CsSnTe$_{3}$ in P-1 / PET-OMat-S (machine-learned potential) / ΔH$_{f}$ -0.5 eV/atom
Ba$_{6}$S$_{5}$Te in C2/m, applied [001]–[010] shear of +6.75% / PBEsol / lowest ω$_{opt}$(Γ) (< 0 if imaginary) 57.07 cm-1 / mean high-frequency relative permittivity 5.282 / directionally averaged long-wavelength refractive index 2.298
ordered SbSeBr$_{0.25}$Cl$_{0.75}$ in Cm / rVV10 / m$_{e}$* 0.32 mₑ
ordered BaSi$_{0.75}$Ge$_{0.25}$O$_{3}$ in P1 / HSE06 / bulk modulus B 56 GPa
3R beta-CuCNS in R3m / LDA / computed smallest direct gap 2.364 eV [observed: CuCNS (rhombohedral beta-CuCNS, R3m): smallest direct gap = 3.84 eV (film, UV-vis absorption)]
PbSn2ZnS4 in Cm / r2SCAN / minimum first-shell distance around Pb 2.724 Å / largest Pb–ligand distance in the first coordination shell 3.334 Å
MAX-phase Nb$_{2}$GaC, under biaxial strain of +2.4% in the (10-10) plane / HSE06 / computed energy band gap 0.0 eV
Cd$_{3}$Al$_{3}$Sb$_{3}$S$_{2}$O in Cm / r2SCAN / density ρ 4.676 g/cc / avg. NN distance r$_{NN}$ 2.299 Å / cell parameter a 7.297 Å / cell length b 12.67 Å / c 7.054 Å / lattice parameter β (conventional cell) 109.9 deg
Sb$_{4}$O$_{4}$TeS in Cmmm / SevenNet-0 (machine-learned potential) / lowest ω$_{opt}$(Γ) (< 0 if imaginary) -135.1 cm-1
scheelite-type ScVO4 in I41/a / PBEsol / low-frequency dielectric constant 23
Co$_{2}$AlSi in Fm-3m, under biaxial strain of +0.8% in the (110) plane / LDA / mean density of states in a window of roughly ±0.2 eV centred on E$_{F}$ 0.593 states/eV per atom / average band velocity magnitude at E$_{F}$ 3.438 10⁵ m/s / spin polarization P close to the Fermi level 2.11 % / max. atomic spin moment m$_{s}$ 0.463 μB / strain energy per atom 1.707 meV per atom / mean in-plane stress σ$_{∥}$ (positive = tensile) 3.265 GPa
La₃AgN₃ in P4/mmm / LDA (remark: doubtful: it includes the strain energy of another functional's geometry) / ΔH$_{f}$ -1.3 eV/atom